Simulation summary

monoclinic Ca2NiMoO6 (#12)
functional: r2SCAN+U
max. atomic moment: 1.69 Bohr magnetons
magnetisation μ0M: 0.00 T
energy by which FM order is favored over the best competing order: -16 meV per magnetic atom

tetragonal SrTiCu (#139)
functional: DFT-r2SCAN
average volume per atom: 27.4 Å^3/atom

triclinic La3Mg6Sb7O28 (#2)
functional: DFT-r2SCAN
formation energy from the elements: -2.34 eV atom⁻¹

Cr2VO5 (P21/c)
functional: r2SCAN+U
average volume per atom: 9.8 Å^3/atom

tetragonal Co3Al (#123)
functional: DFT-r2SCAN
bulk modulus B: 177 GPa

Li6LaAs3 (P63mc)
functional: DFT-r2SCAN
ρ: 3.64 g/cm^3
energy above the convex hull of competing phases: 24 meV atom⁻¹
energy of cohesion: 3.21 eV atom⁻¹

trigonal Ca3O2 (#164)
functional: DFT-r2SCAN
ρ: 2.79 g/cm^3
energy above the convex hull of competing phases: 119 meV atom⁻¹
energy of cohesion: 4.84 eV atom⁻¹
Fermi-level density of states: 0.19 per eV per atom

rhombohedral Cr2Mn2Al (#166)
functional: DFT-r2SCAN
magnetization M: 0.00 μ_B/atom

kappa-aluminium oxide
functional: DFT-r2SCAN
average volume per atom: 9.0 Å^3/atom
experimental value: volume 8.97 Å³/atom (diffraction)

MgZnGe2As4 (I-4)
functional: DFT-HSE06
theoretical Eg: 1.22 eV

tetragonal Ba3Ti2S6 (#139)
functional: DFT-HSE06
theoretical Eg: 0.72 eV

orthorhombic gallium orthotantalate (GaTaO4) (#30), spin polarization neglected
functional: DFT-r2SCAN
formation energy from the elements: -2.66 eV atom⁻¹